Formula	Symmetry	System	Theory	Remark	Result	measured
C8H6N2O2Se4	P-1	-	rVV10	doubtful	effective mass of electrons 0.69 m_e	-
tetragonal As2CeNi	P4/nmm, no. 129	-	PET-OMat-S (machine-learned potential)	-	lowest ω_opt(Γ) (< 0 if imaginary) 73.48 cm-1	-
ZrTi7N4	Amm2	+1.6% uniaxial strain along [100]	r²SCAN	-	distance from N to its farthest first-shell neighbor 2.220 Å; average lateral strain -0.348 %	-
cubic Al2In6O	Fm-3m, no. 225	-	r²SCAN	-	lowest ω_opt(Γ) (< 0 if imaginary) -44.66 cm-1	-
rhombohedral gallium(II) sulfide	R-3m, no. 166	(10-10) in-plane biaxial strain of +2%	HSE06+D3	-	c-axis length 24.19 Å; ρ_calc 3.714 g/cm³; average nearest-neighbour interatomic distance 2.324 Å; shortest Ga–X distance (X in the first shell) 2.324 Å; distance from Ga to its farthest first-shell neighbor 2.454 Å; ε_⊥ (normal to the (10-10) plane) -0.938 %	unstrained GaS (3-layer polytype, R-3m): a = 3.605, c = 23.45 Å (powder X-ray diffraction); unstrained GaS (P63/mmc): density 3.86 g/cm³ (298 K)
AuNi2Sn3	P63/mmc	-	r²SCAN	-	volume 18.7 Å³ per atom	-
Sc6AsP2Sb3	C2/m	-0.5% biaxial strain in the (010) plane	HSE12s+SOC	-	DOS within ~0.4 eV of E_F 0.149 states/eV per atom	-
tetragonal Ni5Pd4	I4/m, no. 87	-	PBEsol	-	ρ_calc 10.57 g/cm³; average nearest-neighbour interatomic distance 2.487 Å; cell length a 9.203 Å; c-axis length 2.668 Å; mean distance d_avg of the 13 nearest atoms from the Pd site 2.703 Å	-